cubic HfZrMoIr (No. 216) by LDA → density of states N(E) averaged over approximately E_F ± 0.2 eV 0.795 states/eV per atom, average Fermi velocity 4.003 10⁵ m/s
hexagonal MnSe2 (manganese diselenide) (No. 194) by HSE06 (remark: not the ground state) → electron spin polarization in an energy window around E_F 99.61 %, largest single-site spin moment (m_max) 3.917 μ_B [expt.: MnSe2 (cubic, Pa-3): ordered moment = 5 μB (for Mn, 4.2 K)]
tetragonal MgSc2InN (No. 123) by PBEsol (remark: doubtful) → isotropically averaged Drude plasma energy 1.501 eV, intraband plasma energy for polarisation parallel to the c axis 1.308 eV, ρλ along the c-axis 158.2 10⁻¹⁶ Ω m²
Zr6CN5 (P4/mmm) by r2SCAN → E_form -1.82 eV/atom
orthorhombic Al5AsSb4 (No. 44) by PET-MAD-S 1.6 (machine-learned potential) → G_Hill 29.71 GPa, polycrystalline Young's modulus (Hill) 75.19 GPa, Poisson's ratio (Hill) 0.265, Vickers hardness predicted by an empirical model 4.487 GPa, polycrystalline longitudinal elastic wave velocity v_l 4.755 km s⁻¹, transverse elastic wave velocity in the polycrystal 2.687 km s⁻¹
tetragonal AgInGeSe4 (No. 82), +1.5% strain along the [001] axis, no transverse cell relaxation by DD-r2SCANH → theoretical minimum direct energy gap 2.112 eV
tetragonal Rb2KNbO4 (No. 121) by HSE06 → elastic stiffness c13 26.57 GPa, elastic stiffness c33 49.45 GPa, elastic stiffness c44 10.39 GPa, Poisson's ratio (Hill) 0.357, polycrystalline longitudinal elastic wave velocity v_l 3.679 km s⁻¹, transverse elastic wave velocity in the polycrystal 1.735 km s⁻¹
K2SrPb2Se4 (C2/m) by r2SCAN → avg. NN distance at the K site (14 neighbors) 3.898 Å
Cs3AuI2 (I4/mmm) by PET-MAD-S 1.6 (machine-learned potential) → elastic stiffness c44 2.51 GPa, Poisson's ratio (Hill) 0.274, polycrystalline longitudinal elastic wave velocity v_l 1.929 km s⁻¹, transverse elastic wave velocity in the polycrystal 1.077 km s⁻¹, Debye temperature from elastic wave velocities 93.92 K
c-boron phosphide by PBEsol → relative permittivity ε_r (electronic contribution, averaged over directions) 9.336, zero-frequency electronic refractive index (directional average) 3.055, optical birefringence (extraordinary minus ordinary) 0.000 [expt.: electronic permittivity = 8.2 (zinc-blende), refractive index = 3 (at 632.8 nm, 298 K, Brewster angle)]
Ba2TaSnO6 (P4/mmm) by HISS → density of states N(E) averaged over approximately E_F ± 0.2 eV 0.082 states/eV per atom
orthorhombic TlCl (thallium(I) chloride) (No. 63) by HSE06@PBE → theoretical band gap 2.91 eV [expt.: TlCl (Pm-3m): band gap = 3.2 eV (single crystal, luminescence excitation spectra)]
MgScCuSn (F-43m) by PBEsol (remark: doubtful) → density of states N(E) averaged over approximately E_F ± 0.2 eV 0.378 states/eV per atom, average Fermi velocity 4.565 10⁵ m/s
CsKCd2SPo2 (Cm) by HSE06 → E_form -0.85 eV/atom
HP-bismuth(III) oxide, under biaxial strain of +1.6% in the (0001) plane, other dimensions fixed by PBEsol (remark: without LO-TO splitting) → highest phonon wavenumber at q = 0 (without LO–TO splitting) 536 cm^-1
α-ThSi2-type lanthanum digermanide, +0.5% [001] uniaxial strain by HSE06 → lowest zone-centre optic mode frequency (negative when imaginary) 62.63 cm^-1